Within rVV10, WMoSe4 in P-3m1 is found to have a modulus of rigidity (Hill average) of 32.38 GPa, a VRH Young's modulus of 80.07 GPa, an elastic stiffness constant C11 of 168.7 GPa, an elastic stiffness constant C12 of 39.54 GPa and an elastic stiffness constant C13 of 14.13 GPa. Pb3TeO6 in P2_1/m was studied in DFT-LDA, where its mean atomic volume equals 16.9 Å³/atom. YCo4B in P6/mmm (FM state) was studied in DFT (r2SCAN), where its mean density of states in a window of roughly ±0.4 eV centred on EF equals 0.897 states/eV per atom, its spin polarization P close to the Fermi level equals -57.33 % and its max. atomic spin moment ms equals 1.919 μ_B. In experiments on YCo4B (P6/mmm), the ordered moment is 0.6 μB (powder, for Co, neutron diffraction). Within DFT-LDA, MgZnO2 in P-4m2 (remark: without LO-TO splitting) is found to have a highest optical phonon frequency at Γ of 560 cm-1. Pb2Hg4S3Te3 in P3m1 was studied in DFT (PBEsol), where its ρ equals 7.079 g/cm^3, its average distance from each atom to its closest neighbor equals 2.728 angstrom, its cell length a equals 4.490 angstrom, its c-axis length equals 22.78 angstrom and its avg. NN distance at the Pb site (4 neighbors) equals 2.875 angstrom. Al2SnO5 in Cmcm was studied in rigid-ion Morse (force field), where its frequency of the lowest Γ-point optical mode (negative values denote imaginary frequencies) equals 92.78 cm-1. Within PBE+D3(BJ), B4SbP3 in P-43m (ε_biax = +2% in the (110) plane) is found to have a calculated direct band gap of 0.797 eV. Within MACE-MPA-0 (machine-learned potential), TaIrO4 in P2_1/c is found to have a bulk modulus B0 of 262 GPa. PbGe5 in P2_1 was studied in DFT-LDA (remark: doubtful: the k-points may have missed a band edge, or a crossing of bands), where its calculated band gap equals 0.25 eV. Within CHGNet 0.3.0+D3(BJ) (machine-learned potential), Zn2SSe in P-4m2 (ε_biax = +0.5% in the (001) plane) is found to have a frequency of the lowest Γ-point optical mode (negative values denote imaginary frequencies) of 86.51 cm-1. Within DFT (PBEsol), Mg5Se4Te in I-4m2 is found to have a ΔHf of -1.12 eV/atom. Within DFT (r2SCAN), Sn2GeSi5 in P-42m is found to have a mean atomic volume of 23.8 Å³/atom. Within DFT-LDA, SnGeSeTe in R3m (+2% uniaxial strain along [0001]) is found to have a strain energy per atom of 1.293 meV atom⁻¹ and a σ_uniaxial (tensile > 0) of 0.781 GPa. Within RPBE, a nanosheet of CdPb3O4 is found to have an electron effective mass of 0.58 mₑ. Within DFT (PBEsol), V4N in Pm-3m is found to have a mean atomic volume of 11.8 Å³/atom. Within MACE-MPA-0 (machine-learned potential), Ba2CaTi3O9 in Cmm2 is found to have a ΔHf of -3.23 eV/atom. Ba2SrTi3O9 in Cmmm was studied in DFT (r2SCAN), where its mean atomic volume equals 12.5 Å³/atom. Within vdW-DF-C09, LiMg2Hg in Fm-3m is found to have a mean atomic volume of 18.4 Å³/atom. Eu2Ru3Ga5 in Ibam was studied in PBE+U, where its ΔHf equals -0.32 eV/atom. Si3Ge3N8 in Pm was studied in MACE-MPA-0 (machine-learned potential), where its mean atomic volume equals 11.6 Å³/atom. Within DFT (r2SCAN), AgGaSeS in I212121 is found to have an electron effective mass of 0.14 mₑ. Within WC, wurtzite aluminium antimonide in P6_3mc (+1% biaxial strain parallel to (11-20), zero out-of-plane strain) is found to have a strain energy per atom of 2.382 meV atom⁻¹ and a mean in-plane stress (negative in compression) of 1.248 GPa. Within DFT-LDA, RuWO5 in Amm2 (-0.75% biaxial strain in the (100) plane) (remark: doubtful: it includes the strain energy of another functional's geometry) is found to have a strain energy per atom of -0.851 meV atom⁻¹. Pb2TiTaO6 in P4/mmm was studied in DFT (PBEsol), where its net magnetic moment μ equals 0.06 μB per atom. 4H-tin(IV) selenide was studied in MACE-MPA-0+D3(BJ) (machine-learned potential), where its mean atomic volume equals 26.0 Å³/atom. In experiments on SnSe2 (P-3m1), the volume is 25.73 Å³/atom (diffraction). L12 ScPt3 in Pm-3m was studied in DFT (PBEsol), where its mean density of states in a window of roughly ±0.2 eV centred on EF equals 0.660 states/eV per atom, its Fermi-surface average of vF equals 3.980 10⁵ m/s, its modulus of rigidity (Hill average) equals 109.2 GPa, its VRH Young's modulus equals 282.7 GPa, its elastic stiffness constant C11 equals 335.7 GPa and its elastic stiffness constant C12 equals 176.1 GPa. Within LAK, dhcp elemental silver is found to have a mean atomic volume of 19.3 Å³/atom. As measured, Ag (P63/mmc) has a volume of 18.04 Å³/atom (diffraction). AlBN2 in P-62m was studied in DFT (r2SCAN) (remark: doubtful: it includes the strain energy of another functional's geometry), where its ΔHf equals -1.02 eV/atom. Within rev-vdW-DF2, MoVS4 in P-6m2 (under uniaxial strain of +2% in the [1-100] direction, other dimensions fixed) is found to have a net magnetic moment μ of 0.12 μB per atom. A nanosheet of PbGeCTe (+1% in-plane biaxial strain) was studied in rSCAN, where its mean density of states in a window of roughly ±0.2 eV centred on EF equals 0.222 states/eV per atom, its strain energy per atom equals 3.369 meV atom⁻¹ and its average in-plane stress σ2D (+ tensile, − compressive) equals 2.349 N/m. Within CHGNet 0.3.0 (machine-learned potential), VTa2NbO8 in Cmmm (ε_biax = -2% in the (010) plane) is found to have a strain energy per atom of 12.37 meV atom⁻¹ and a mean in-plane stress (negative in compression) of -8.831 GPa. Within DFT (PBEsol), AgBSi in P6_3/mmc is found to have a cell length a of 3.431 angstrom, a c-axis length of 8.092 angstrom, a ρ of 5.909 g/cm^3 and an average distance from each atom to its closest neighbor of 2.264 angstrom.